Formula; Space group; System; Functional; Remark; Result; measured
rock salt CdS; Fm3̄m; tin incorporated on the sulfur sublattice, 1/16 substitution; r²SCANh; doubtful: the moment doesn't fit the electron count, so bands are partly filled on this k-mesh; "computed widest gap near the Fermi level 0.768 eV; computed gap between filled and empty levels 0.000 eV; net spin moment of the cell 0.512 μB; largest spin moment on one atom 0.126 μB"; undoped CdS (greenockite, P63mc): band gap 2.4 eV
monoclinic ordered RuGe₀.₅Si₀.₅; P2₁; (001) facet, 4.8 Å thick layer; HSE06; -; computed band gap 0.00 eV; bulk RuGe0.5Si0.5 (alloy, P213): band gap 0.2 eV (electrical transport)
hexagonal Ba₂AgAuAs₂; P6̄m2; (112̄0) facet, 4.5 Å thick layer; HSE06; -; computed band gap 1.22 eV; -
tetragonal Fe₄Pt₃Pd; P4/mmm; -; PBEsol+DMFT; -; "largest lasting moment of a d shell in the paramagnet 2.696 μB; largest instantaneous moment of a d shell 2.882 μB"; -
monoclinic ZrTiTe₃; P2₁/m; (010) facet, 9.5 Å thick layer; LDA; -; computed band gap 0.00 eV; -
monoclinic Ca₃Zn₂Si₄; C2/m; -; r²SCAN; -; density of states within about 0.2 eV of the Fermi level 0.263 states/eV per atom; -
TaNb2N3; P-3m1; Zr substituting for Nb (site 1 of 2), 1 in 16; r²SCAN; -; "lattice constant a 2.971 Å; lattice constant c 16.77 Å; mean distance from the doped site to its 6 nearest neighbours 2.256 Å; change in volume per atom 0.454 %"; -
cubic CrFeCoGa; F4̄3m; (110) facet, 8.0 Å thick layer; HISS; doubtful; work function 4.77 eV; -